First-principles data

We ran G0W0 with the Bethe-Salpeter equation (from r2SCAN) on barium tetrahydroaluminate (R-3m, No. 166) (remark: estimated for the indirect exciton, with the direct one at 5.99 eV) and found that its calculated optical energy gap from BSE on top of G0W0 is 5.67 eV.

We ran G0W0 with the Bethe-Salpeter equation (from r2SCAN) on RbAlS<sub>2</sub> (C2/c, No. 15) and found that its calculated optical energy gap from BSE on top of G0W0 is 5.08 eV, its lowest G₀W₀-BSE excitation energy at Q = 0 is 5.08 eV and its calculated E<sub>b</sub> of the optical-gap exciton is 0.47 eV.

When I<sub>6</sub>BrCl (P1, No. 1) is calculated with G0W0 with the Wannier-Mott model (from r2SCAN) (remark: with the binding by the Wannier-Mott model), the calculated optical energy gap from BSE on top of G0W0 is 2.12 eV.

When yttrium orthoaluminate (Pnma, No. 62) is calculated with G0W0 with the Bethe-Salpeter equation (from r2SCAN), the calculated optical energy gap from BSE on top of G0W0 is 7.71 eV, the lowest G₀W₀-BSE excitation energy at Q = 0 is 7.71 eV and the calculated E<sub>b</sub> of the optical-gap exciton is 0.66 eV.

We ran G0W0 with the Bethe-Salpeter equation (from r2SCAN) on ScHCl<sub>2</sub> (P6<sub>3</sub>/mmc, No. 194) and found that its calculated optical energy gap from BSE on top of G0W0 is 4.42 eV, its lowest G₀W₀-BSE excitation energy at Q = 0 is 4.45 eV and its calculated E<sub>b</sub> of the optical-gap exciton is 0.64 eV.

We ran G0W0 with the Bethe-Salpeter equation (from r2SCAN) on Ba3V2O8 (R-3m) (remark: estimated for the indirect exciton, with the direct one at 4.22 eV) and found that its calculated optical energy gap from BSE on top of G0W0 is 4.03 eV. In the lab, it shows a band gap of 3.8 eV (powder, diffuse reflectance).

When KScS<sub>2</sub> (R-3m, No. 166) is calculated with G0W0 with the Bethe-Salpeter equation (from r2SCAN) (remark: estimated for the indirect exciton, with the direct one at 3.88 eV), the calculated optical energy gap from BSE on top of G0W0 is 3.01 eV.

We ran G0W0 with the Wannier-Mott model (from r2SCAN) on Al2S3 (R-3c) (remark: with the Wannier-Mott model standing in for that equation, estimated for the indirect exciton, with the direct one at 4.04 eV) and found that its calculated optical energy gap from BSE on top of G0W0 is 3.73 eV. Experiment gives Al2S3 (α, P61) a band gap of 4.1 eV (300 K).

When RbBa<sub>2</sub>(N<sub>3</sub>)<sub>5</sub> (P2/c, No. 13) is calculated with G0W0 with the Bethe-Salpeter equation (from r2SCAN), the calculated optical energy gap from BSE on top of G0W0 is 4.54 eV, the lowest G₀W₀-BSE excitation energy at Q = 0 is 4.62 eV and the calculated E<sub>b</sub> of the optical-gap exciton is 2.40 eV.

When RbAcS<sub>2</sub> (R-3m, No. 166) is calculated with G0W0 with the Bethe-Salpeter equation (from r2SCAN) (remark: estimated for the indirect exciton, with the direct one at 4.15 eV), the calculated optical energy gap from BSE on top of G0W0 is 4.01 eV.

When KBe<sub>2</sub>AlF<sub>8</sub> (C2/m, No. 12) is calculated with G0W0 with the Bethe-Salpeter equation (from r2SCAN), the calculated optical energy gap from BSE on top of G0W0 is 10.63 eV, the lowest G₀W₀-BSE excitation energy at Q = 0 is 10.72 eV and the calculated E<sub>b</sub> of the optical-gap exciton is 2.10 eV.

When KAlSi<sub>2</sub>S<sub>6</sub> (P1, No. 1) is calculated with G0W0 with the Bethe-Salpeter equation (from r2SCAN) (remark: estimated for the indirect exciton, with the direct one at 4.62 eV), the calculated optical energy gap from BSE on top of G0W0 is 4.53 eV.